| formula | symmetry | case | theory | remark | result | experimental value |
|---|---|---|---|---|---|---|
| CuB3SeS3 | C2/m | - | DFT-r2SCAN | - | energy above the convex hull of competing phases 64 meV atom⁻¹ | - |
| TiNbMn2Co4 | P4/mmm | - | DFT-PBEsol | - | phonon-limited electrical resistivity at 300 K in the lowest-resistivity direction 16.84 μΩ cm; mean spin polarisation of the phonon-limited current -31 %; magnitude of the mean phonon-limited current spin polarization 31 %; phonon-limited current spin polarization P, maximized over direction 39 % | - |
| ZrPdSb | Pnma | - | DFT-r2SCAN | - | magnetization M 0.00 μ_B/atom | - |
| TlCuZrSe$_3$ | Cmcm | - | r²SCAN+rVV10 | - | B$_0$ 45 GPa | - |
| Cs$_3$CuSiSe$_4$ | Cm | - | DFT-r2SCAN | - | high-frequency dielectric constant ε$_∞$ (r2SCAN) 3.96 | - |
| Pt$_3$Te$_4$ (0001) surface | R3m | - | r²SCAN+rVV10 | - | surface energy σ 0.23 J m⁻² | - |
| Mg$_2$InB$_2$ | P$\bar{6}$m2 | - | DFT-PBEsol | - | electrical resistivity at 300 K 8.9 μΩ cm | - |
| chalcopyrite-type LiPN$_2$ | - | - | DFT-HSE06 | - | formation energy -0.89 eV per atom | - |
| Zr$_4$C$_3$Cl$_2$ | P$\bar{3}$m1 | - | DFT-r2SCAN | - | volumetric mass density 5.34 g cm⁻³; atomisation energy per atom 6.73 eV per atom; DOS at the Fermi level 0.171 per eV per atom | - |
| Hf$_3$Ti$_2$TaN$_6$ | R3m | - | DFT-r2SCAN | - | volumetric mass density 11.53 g cm⁻³; energy above the convex hull of competing phases 55 meV atom⁻¹; atomisation energy per atom 7.21 eV per atom; DOS at the Fermi level 0.28 per eV per atom | - |
| ScCu$_3$Ga$_2$ | P$\bar{3}$m1 | - | r²SCAN, for the best-conducting or the mean polarisation | above a zero of ε1 at 2.81 eV that is too damped to count | lowest plasmon energy (best-conducting or mean polarization) 14.08 eV | - |
| Li6BaBi2Te | R3m | temperature: 600, bands: hse06, carriers: electrons, doping: 19 | perturbation theory (r²SCAN) | - | ε$_∞$ used in AMSET 8.7 | - |
| Zr$_2$Ir | I4/mcm | - | DFT-r2SCAN | - | shear elastic modulus 34 GPa; E 93 GPa | - |
| TiS$_2$ | Cmce | - | rev-vdW-DF2 | - | theoretical bandgap 0.00 eV | TiS2 (P-3m1): band gap = 0.3 eV (give or take 0.1, an indirect gap, at an unstated temperature, by angle-resolved photoemission, on a nearly stoichiometric sample) |
| ZrBe4C3 | R-3m | - | DFT-r2SCAN | - | magnetization M 0.00 μ_B/atom | - |
| Li$_2$HoYMg$_2$W$_2$N$_8$ | P1 | - | DFT-r2SCAN | 4f moments left out | magnetization M 0.00 μ_B/atom | - |
| Au$_3$Si$_4$P$_4$H | P6$_3$mc | - | DFT-r2SCAN | - | mean atomic volume 20.3 Å3/atom | - |
| Ti$_3$Mn$_3$GaGe$_2$ | P$\bar{6}$2m | - | DFT-r2SCAN | - | mean atomic volume 15.2 Å3/atom | - |
| P$_2$S$_3$ | P2$_1$/c | - | r²SCAN+rVV10 | - | volumetric mass density 2.30 g cm⁻³; energy above the convex hull of competing phases 30 meV atom⁻¹; atomisation energy per atom 3.45 eV per atom | - |
| TiMoC2 | P63/mmc | spin-orbit: if heavy | DFT-r2SCAN | - | r2SCAN electron-phonon resistivity at 300 K in the lowest-resistivity direction, including any SOC correction 29.34 μΩ cm; resistivity anisotropy ρ$_{max}$/ρ$_{min}$ (r2SCAN, with any spin-orbit correction) 1.50; Ziman resistivity ρ$_e$-ph at T = 77 K 1.92 μΩ cm; (1/ρ)(dρ/dT) of the phonon-limited resistivity at 300 K in r2SCAN with any SOC correction 0.515 % per K; Drude relaxation time at 300 K (r2SCAN, with any spin-orbit correction) 58.8 fs; Drude plasma frequency from r2SCAN, SOC-corrected where applicable 1.59 eV | - |
| CoNiBe$_6$ | P4/mmm | - | DFT-r2SCAN | - | volumetric mass density 4.28 g cm⁻³; energy above the convex hull of competing phases 61 meV atom⁻¹; atomisation energy per atom 4.22 eV per atom; DOS at the Fermi level 0.29 per eV per atom | - |
| Cs3KSnO4 | P21/c | - | DFT-r2SCAN | - | formation energy -1.64 eV per atom | - |
| spinel MgGa$_2$O$_4$ (310) surface | Fd$\bar{3}$m | - | DFT-r2SCAN | - | surface energy σ 1.44 J m⁻² | - |
| SrGa$_2$O$_4$ | P2$_1$/m | - | r²SCANh | - | magnetization M 0.00 μ_B/atom | - |
| LiCuSb | F$\bar{4}$3m | - | DFT-r2SCAN | - | electrical resistivity at 300 K 8.2 μΩ cm | - |
| IrPdIn$_2$ | P2$_1$ | - | r²SCAN+rVV10 | - | magnetization M 0.00 μ_B/atom | - |
| Ca$_3$Al$_4$ | Immm | - | r²SCAN+rVV10 | - | magnetization M 0.00 μ_B/atom | - |
| Zr$_8$O$_{15}$ | P1 | - | DFT-r2SCAN | - | theoretical Kane energy at the minimum direct band gap 0.03 eV | - |
| Ag$_2$TeS | Cmc2$_1$ | - | r²SCAN+rVV10 | - | theoretical bandgap 0.00 eV | - |
| LiHoMgWN$_4$ | I$\bar{4}$ | - | DFT-r2SCAN | - | static k value 11.1 | - |
| gamma-Be$_2$(BO$_3$)F | - | - | DFT-r2SCAN | without LO-TO splitting | ω$_{max}$(Γ) 1312 1/cm | - |
| Rb2Si2O5 | P-43m | - | DFT-HSE06 | - | theoretical min. direct gap 6.20 eV; theoretical E$_{gap}$ with SO coupling 6.16 eV | - |